PBEsol gives AuCuSn2(10-10) [P-3m1] (3.7 Å thick film) an E_vac − E_F of 4.38 eV.
PBE gives the (100) surface of FeTeS [Pmn21] (7.2 Å film) (remark: doubtful) an E_vac − E_F of 4.67 eV.
PBEsol predicts that Fe2CoAl(110) [P4/mmm] (3.8 Å thick film) has an E_vac − E_F of 4.63 eV.
vdW-DF-cx gives B2 TiRu(110) [Pm-3m] (12.9 Å thick film) an E_vac − E_F of 4.62 eV.
LDA predicts that Heusler Co2FeGe(110) [Fm-3m] (4.0 Å thick film) has an E_vac − E_F of 4.79 eV.
PBE predicts that α-tin(001) [Fd-3m] (d_slab = 16.3 Å, hydrogen termination) (remark: doubtful) has an E_vac − E_F of 4.51 eV.
PBEsol gives WMo6(110) [C2/m] (12.9 Å thick film) an E_vac − E_F of 4.41 eV.
LDA gives a two-dimensional structure of 2H-tantalum(IV) sulfide [P63/mmc] (2 layers thick) an E_vac − E_F of 6.18 eV. Measurements on TaS2 (P63/mmc) find a work function of 5.6 eV.